{"formula": "orthorhombic LaFeO3 (lanthanum iron oxide)", "sg": "Imma, #74", "xc": "DFT (PBE)", "density of states within about 0.2 eV of the Fermi level [states/eV per atom]": 0.501, "spin polarisation near the Fermi level [%]": -65.20, "largest spin moment on one atom [μB]": 2.530, "experimental value": "LaFeO3 (Pnma): ordered moment = 4 μB (for Fe, 290 K, neutron powder diffraction)"}
{"formula": "trigonal Cu11Ag3Co2", "sg": "P3m1, #156", "xc": "PET-OMat-S (machine-learned potential)", "volume [Å³/atom]": 13.0}
{"formula": "monoclinic Cd4MgS3Se2", "sg": "Cm, #8", "xc": "SevenNet-0 (machine-learned potential)", "remark": "without LO-TO splitting", "top optical phonon [cm-1]": 242}
{"formula": "ilmenite cadmium metastannate", "sg": "R-3, #148", "case": "uniaxially strained by +1.6% along [0001]", "xc": "DFT (PBEsol)", "mean transverse strain [%]": -0.379}